Calculated properties

| Formula | Space group | System | Theory | Remark | Result | measured |
|---|---|---|---|---|---|---|
| polar orthorhombic (Pca21) HfO2 with Gd on 6.25% of the cation sites and compensating vacancies on 1.56% of the O sites | - | (001) film at +3% biaxial strain, one quasi-random Hf30Gd2O63 cell | DFT (PBEsol) | not checked against measurements | a lattice parameter 5.404 Å; unit-cell edge b 5.187 Å; lattice constant c 4.992 Å | - |
| SrTiO₃ (perovskite, 8 f.u. cell, 4 Ba in place of Sr) | - | one quasi-random cell, (001) film at 0% biaxial strain, space group Cc, pseudocubic axes a ≤ b | r²SCAN+rVV10 | not checked against measurements; for one orientation of the dopants | unit cell parameter a 3.950 Å; cell parameter along the b axis 3.950 Å; lattice parameter c 3.952 Å; volume per formula unit 61.67 Å3; average bond angle at anions shared by neighboring octahedra 174.0 degrees; maximum lattice angle deviation from 90° 0.1 degrees | - |
| B₄Ti₃ | Immm | - | RPBE | - | unit-cell parameter a 3.0571 Å; unit-cell edge length b 3.2846 Å; lattice parameter c 13.8294 Å | a = 3.259, b = 13.73, c = 3.032 Å (powder X-ray diffraction, on the paper's own axes) |
| (Pb, H) co-doped anatase TiO₂ (1 Pb_Ti + 2 H_i in 8 f.u.) | - | lowest arrangement found, stress-free, space group P2, the ideal anatase cell's axes a ≤ b | r²SCAN+rVV10 | not checked against measurements | unit cell parameter a 3.753 Å; cell parameter along the b axis 3.753 Å; lattice parameter c 10.703 Å; volume per formula unit 37.67 Å3; maximum lattice angle deviation from 90° 1.0 degrees | - |
| planar-constrained hexagonal h-Al₀.₇₅Sc₀.₂₅N with 4.17% of the cations replaced by Lu | - | stress-free, one quasi-random Al34Sc12Lu2N48 cell | r²SCAN+rVV10 | not checked against measurements | a lattice parameter 3.417 Å; lattice constant c 4.293 Å | - |
| w-AlN:Er with Er at 41.7% of cation sites | - | stress-free, one quasi-random Al28Er20N48 cell | HSE06 hybrid DFT | not checked against measurements | a lattice parameter 3.405 Å; lattice constant c 5.197 Å | - |
| B3-type GaN with cation-site occupancies of 16.7% Zn and 16.7% Zr | - | stress-free, one quasi-random Ga32Zn8Zr8N48 cell | r²SCAN+rVV10 | not checked against measurements | a lattice parameter 4.586 Å | - |
| polar orthorhombic (Pca21) Hf0.5Zr0.5O2 with Sr on 6.25% of the cation sites and compensating vacancies on 3.12% of the O sites | - | stress-free, one quasi-random Hf15Zr15Sr2O62 cell | HSE06 hybrid DFT | not checked against measurements | a lattice parameter 5.281 Å; unit-cell edge b 5.055 Å; lattice constant c 5.123 Å | - |
| Pd5Cu5B2 | F-43m | - | r2SCAN meta-GGA | - | unit-cell parameter a 10.516 Å | a = 10.527 Å (293 K, diffraction) |
| rock salt Ga0.75Sc0.25N with Gd on 4.17% of the cation sites | - | stress-free, one quasi-random Ga34Sc12Gd2N48 cell | r²SCAN+rVV10 | not checked against measurements | a lattice parameter 4.331 Å | - |
| B3-type AlN with cation-site occupancies of 8.33% Mg and 8.33% Ti | - | stress-free, one quasi-random Al40Mg4Ti4N48 cell | r2SCAN meta-GGA | not checked against measurements | a lattice parameter 4.415 Å | - |
| SrPdAs | P63/mmc | - | r2SCAN meta-GGA | - | unit-cell parameter a 4.285 Å; lattice parameter c 8.946 Å | a = 4.242, c = 9.01 Å (295 K, powder XRD) |
| CuGaZr | P6₃/mmc | - | DFT (PBEsol) | the lattice has imaginary phonons at 295 K in one or more functionals | unit-cell parameter a 4.1883 Å; lattice parameter c 6.3548 Å | - |
| planar-constrained hexagonal h-Ga₀.₇₅Sc₀.₂₅N with 8.33% of the cations replaced by La | - | stress-free, one quasi-random Ga32Sc12La4N48 cell | DFT (PBEsol) | not checked against measurements | a lattice parameter 3.495 Å; lattice constant c 4.663 Å | - |
| C49 HfSi₂ | - | - | RPBE | - | unit-cell parameter a 3.7049 Å; unit-cell edge length b 14.7201 Å; lattice parameter c 3.6765 Å | a = 3.672, b = 14.57, c = 3.641 Å (diffraction, on the paper's own axes) |
| CsCl-type LiPd | - | - | r2SCAN meta-GGA | - | unit-cell parameter a 2.959 Å | a = 2.977 Å (diffraction) |